In the lab, MgTiO3 (R-3) shows a highest zone-centre phonon of 714 cm⁻¹ (powder, 293 K, Raman spectroscopy). We ran DFT-r2SCAN on geikielite (MgTiO₃) (space group #148) (remark: without LO-TO splitting) and found that its highest Γ-point phonon frequency is 717 cm⁻¹. We ran DFT-PBEsol on K₂Al₂P₂S (space group #12) (remark: without LO-TO splitting) and found that its highest Γ-point phonon frequency is 442 cm⁻¹. When Lu₂NBi (space group #129) is calculated with MACE-MPA-0 (machine-learned potential) (remark: without LO-TO splitting), the highest Γ-point phonon frequency is 520 cm⁻¹. When Ti₆ZnAl (space group #200) is calculated with HSEsol (remark: without LO-TO splitting), the highest Γ-point phonon frequency is 353 cm⁻¹. When TaNbCo₄Al₆ (space group #139) is calculated with DFT-r2SCAN (remark: without LO-TO splitting), the highest Γ-point phonon frequency is 408 cm⁻¹. We ran DFT-r2SCAN on AgCuAl₂Te₄ (space group #82) (biaxially strained by +3% in the (100) plane) (remark: without LO-TO splitting) and found that its highest Γ-point phonon frequency is 312 cm⁻¹. We ran DFT-PBEsol on BaMoSbO6 (space group P312) (remark: without LO-TO splitting) and found that its highest Γ-point phonon frequency is 681 cm⁻¹. We ran DFT-PBEsol on BaNiF6 (space group R-3m) (+1% uniaxial strain along [1-100]) (remark: without LO-TO splitting) and found that its highest Γ-point phonon frequency is 616 cm⁻¹. When Ba₂Au₃Ga (space group #25) is calculated with DFT-HSE06 (remark: without LO-TO splitting), the highest Γ-point phonon frequency is 169 cm⁻¹. When ZrIrCoAl (space group F-43m) (+2.4% biaxial strain in the (001) plane) is calculated with BEEF-vdW (remark: without LO-TO splitting), the highest Γ-point phonon frequency is 292 cm⁻¹. When GaAl₃BAs₅ (space group #160) (biaxially strained by -2.25% in the (0001) plane) is calculated with DFT-r2SCAN (remark: without LO-TO splitting), the highest Γ-point phonon frequency is 643 cm⁻¹. We ran DFT-HSE06 on LaAuZnGa₂ (space group #119) (remark: without LO-TO splitting) and found that its highest Γ-point phonon frequency is 224 cm⁻¹. We ran MACE-MPA-0 (machine-learned potential) on NbMo₃C₂N₂ (space group #164) (remark: without LO-TO splitting) and found that its highest Γ-point phonon frequency is 554 cm⁻¹. When Sr₂CdAsSb (space group #36) (biaxially strained by +0.5% in the (010) plane) is calculated with PET-OMat-S (machine-learned potential) (remark: without LO-TO splitting), the highest Γ-point phonon frequency is 156 cm⁻¹. We ran r2SCAN+D3(BJ) on CSe (space group #62) (remark: without LO-TO splitting) and found that its highest Γ-point phonon frequency is 1061 cm⁻¹. When Ga₄As₂BiP (space group #82) (biaxially strained by -0.8% in the (110) plane) is calculated with DFT-PBEsol (remark: without LO-TO splitting), the highest Γ-point phonon frequency is 332 cm⁻¹. When unstrained Sr2VO4 (tetragonal K2NiF4-type, I4/mmm) is measured, the highest zone-centre phonon is 612 cm⁻¹ (ceramic, 13 K, infrared reflectivity). When layered perovskite Sr₂VO₄ ((001) in-plane biaxial strain of +3%, no out-of-plane cell relaxation) is calculated with DFT-r2SCAN (remark: without LO-TO splitting), the highest Γ-point phonon frequency is 511 cm⁻¹. We ran rev-vdW-DF2 on RuB (space group P-6m2) (+1.2% biaxial strain in the (11-20) plane) (remark: without LO-TO splitting) and found that its highest Γ-point phonon frequency is 522 cm⁻¹. We ran PET-MAD-S 1.6+D3(BJ) (machine-learned potential) on In₂Al₂PAs₃ (space group #115) ((110) in-plane biaxial strain of +2%, no out-of-plane cell relaxation) (remark: without LO-TO splitting) and found that its highest Γ-point phonon frequency is 370 cm⁻¹. When Zn₄S₂SeTe (space group #6) (+1.6% [100] uniaxial strain) is calculated with DFT-r2SCAN (remark: without LO-TO splitting), the highest Γ-point phonon frequency is 304 cm⁻¹. When Ge₃Se₄O₂ (space group #1) ((010) in-plane biaxial strain of +2.4%, no out-of-plane cell relaxation) is calculated with DFT-r2SCAN (remark: without LO-TO splitting), the highest Γ-point phonon frequency is 787 cm⁻¹. When InGaAl₂N₄ (space group #8) is calculated with DFT-r2SCAN (remark: without LO-TO splitting), the highest Γ-point phonon frequency is 730 cm⁻¹. Measurements on BiVO4 (C2/c) find a highest zone-centre phonon of 831 cm⁻¹ (295 K, Raman scattering). When BiVO4 (space group C2/m) is calculated with SevenNet-l3i5 (machine-learned potential) (remark: without LO-TO splitting), the highest Γ-point phonon frequency is 877 cm⁻¹. We ran PET-OMat-S (machine-learned potential) on Ta₃Pb (space group #63) (remark: without LO-TO splitting) and found that its highest Γ-point phonon frequency is 174 cm⁻¹. When SrIn₂P₂ (space group #166) (in the CaIn₂P₂ lattice) is calculated with DFT-PBEsol (remark: without LO-TO splitting), the highest Γ-point phonon frequency is 289 cm⁻¹. We ran DFT-PBEsol on Y₃ScO (space group #221) (remark: without LO-TO splitting) and found that its highest Γ-point phonon frequency is 329 cm⁻¹. We ran DFT-r2SCAN on MgCuO₂ (space group #67) (+3% axial strain along [010] at fixed cross-section) (remark: without LO-TO splitting) and found that its highest Γ-point phonon frequency is 523 cm⁻¹. When V10InGa (space group C2/m) (-1% biaxial strain in the (100) plane) is calculated with PET-OMAD-S (machine-learned potential) (remark: without LO-TO splitting), the highest Γ-point phonon frequency is 321 cm⁻¹. We ran DFT-HSE06 on TiCu₄Al₃ (space group #139) (remark: doubtful: it relaxed to a cell whose proportions differ from the given one's by over 8%; without LO-TO splitting) and found that its highest Γ-point phonon frequency is 304 cm⁻¹. Experimentally, unstrained MgGeO3 (R-3) has a highest zone-centre phonon of 719 cm⁻¹ (powder, 293 K, Raman spectroscopy). When ilmenite-type MgGeO₃ (space group #148) (-1% [0001] uniaxial strain) is calculated with DFT-PBEsol (remark: without LO-TO splitting), the highest Γ-point phonon frequency is 692 cm⁻¹. When RaAuSeF (space group #129) (biaxially strained by -1% in the (110) plane) is calculated with DFT-r2SCAN (remark: without LO-TO splitting), the highest Γ-point phonon frequency is 248 cm⁻¹. We ran DFT-HSE06 on Rb2LiIrI6 (space group P-3m1) (at 4 GPa) (remark: without LO-TO splitting) and found that its highest Γ-point phonon frequency is 302 cm⁻¹.